First-principles data

- BaBiBrCa3Te2 (space group No. 71): GW (G₀W₀@HSE06) computed E_gap 1.61 eV
- F6LiRu (space group No. 149), (11-20) biaxial strain, ε = +2%: DFT-HSE06 computed E_gap 3.56 eV
- In5GaS8 (space group I-4): DFT-HSE06 computed E_gap 0.00 eV
- 1T-HfS2 (space group P-3m1), at 4 GPa: DD-PBE0 computed E_gap 1.15 eV [experimental value: HfS2 (P-3m1) at ambient pressure: band gap = 1.96 eV (indirect)]
- InLaTe (space group No. 129): r2SCAN+SOC computed E_gap 0.00 eV
- Ag2AuTlTiSe4 (space group P-42m): DFT-HSE06 computed E_gap 1.82 eV
- MgS3Zn2 (space group No. 119), shear strain of +2.25% between the [001] and [110] directions: mBJ computed E_gap 3.98 eV
- Ga2Se2Te (space group No. 109), (110) biaxial strain, ε = -4.5%: DFT-HSE06 computed E_gap 2.35 eV
- AgGe2SrZn (space group No. 119): DFT-r2SCAN computed E_gap 0.00 eV
- SrZn2Bi2 (space group P-3m1): DFT-HSE06 computed E_gap 0.00 eV
- Ba2O5W (space group No. 62), +2% strain applied along the [001] axis: DFT (LDA) computed E_gap 2.74 eV [experimental value: unstrained Ba2O5W (Pnma): band gap = 3.9 eV (powder, UV-vis diffuse reflectance)]
- AsCa4OSb (space group No. 107), biaxially strained by +1.6% in the (100) plane, cell otherwise fixed: GW (G₀W₀@PBE) computed E_gap 2.24 eV
- Ge3PbSi (space group No. 44): DFT-HSE06 computed E_gap 0.00 eV
- CaLi2Sb2Sr (space group No. 164): DFT-HSE06 computed E_gap 1.02 eV
- ilmenite-type MgGeO3 (space group R-3), -1% uniaxial strain along [0001]: mBEEF (remark: doubtful: the differences between the cells may be largely numerical noise or rounding) computed E_gap 4.93 eV [experimental value: unstrained MgGeO3 (Pbca): optical gap = 5.68 eV (polycrystal, 295 K, diffuse reflectance)]
- CaGe2Zn2 (space group No. 69): MN12-SX computed E_gap 0.00 eV
- Pb3Hf2ZrO9 (space group P3m1): M08-HX computed E_gap 6.86 eV
- MnCo2Ga3 (space group P4/mmm), -1.2% biaxial strain in the (110) plane: DFT-HSE06 computed E_gap 0.00 eV
- GeOs4Si3 (space group No. 146), at the lattice parameters of V4Si3Ge: DFT-HSE06 computed E_gap 1.06 eV
- HfZr5Rh4Cu2 (space group I4mm), +3% biaxial strain in the (110) plane: DFT (LDA) computed E_gap 0.00 eV
- germanium dioxide (space group No. 33): vdW-DF3-opt2 computed E_gap 3.35 eV [experimental value: GeO2 (rutile, P42/mnm): band gap = 4.68 eV]
- Ba2O7Sb2 (space group No. 74): DFT-r2SCAN computed E_gap 1.86 eV
- As2Se3 (space group C2/m), -0.5% uniaxial strain along [010]: PBE0 computed E_gap 1.62 eV [experimental value: unstrained As2Se3 (amorphous): optical gap = 1.76 eV (Tauc plot)]
- In2SnBi2 (space group C2/m): DFT-HSE06 computed E_gap 0.00 eV